DFT results

Compound	Symmetry	Theory	Remark	Result	observed
K2SO4	Pnma	r2SCAN meta-GGA	-	ΔHf -2.05 eV atom⁻¹	formation enthalpy = -1434 kJ/mol (298 K)
Co2ZrB2	I4/mmm	DFT (PBE)	-	mass per unit volume 7.41 g/cm3; energy relative to the most stable decomposition products -3 meV per atom; energy of cohesion 6.42 eV atom⁻¹; DOS at the Fermi level 0.38 per eV per atom	-
Cs3Nb(O2)4	I-42m	r²SCAN with independent particles and HSE06's gap, at long wavelengths	-	Δn(ω→0) in the IPA 0.066; independent-particle refractive index in the long-wavelength limit 1.73	-
RbSbF6	R-3	HSE06 hybrid DFT	-	calculated minimum direct energy gap 7.77 eV; calculated band gap with SOC 7.76 eV	-
MgNaSb	P4/nmm	r²SCAN+rVV10	-	mass per unit volume 3.46 g/cm3; energy relative to the most stable decomposition products -121 meV per atom; energy of cohesion 2.56 eV atom⁻¹	-
PtLaSb	P63mc	r2SCAN meta-GGA	-	ΔHf -1.34 eV atom⁻¹	-
CsSbF4	P21	r2SCAN meta-GGA	-	mean atomic volume 22.0 A^3/atom	CsSbF4 (Pbam): volume = 20.03 Å³/atom (diffraction)
BiBa3P	P-6m2	r²SCANh	-	mean atomic volume 41.2 A^3/atom	-
CsKNa2Te2	P4mm	r²SCAN+rVV10, at 300 K with vibrations	-	mean atomic volume at T = 300 K (r²SCAN, lattice vibrations included) 38.31 A^3/atom	-
KAlO2	Fd-3m	r2SCAN meta-GGA	without LO-TO splitting	maximum zone-center phonon frequency (no LO-TO splitting) 973 1/cm	-
SCl2	P-421m	r²SCAN+rVV10	-	mass per unit volume 2.06 g/cm3; energy of cohesion 2.10 eV atom⁻¹	-
NbInPbS2	R3m	r²SCAN with spin-orbit coupling	-	Fermi-surface-averaged spin splitting in r²SCAN 202 meV	-
TiO(SO4)	Cmcm	r²SCAN+D4	-	mean atomic volume 13.8 A^3/atom	TiO(SO4) (Pnma): volume = 12.95 Å³/atom (298 K, diffraction)
TiLa3As5	P63/mcm	r²SCAN+rVV10	-	mean atomic volume 23.0 A^3/atom	-
Cs4CdC16	P-3m1	DFT (PBEsol)	-	calculated Eg 0.00 eV	-
NiCoNa2Ge2	P-4m2	r2SCAN meta-GGA	-	mean atomic volume 18.2 A^3/atom	-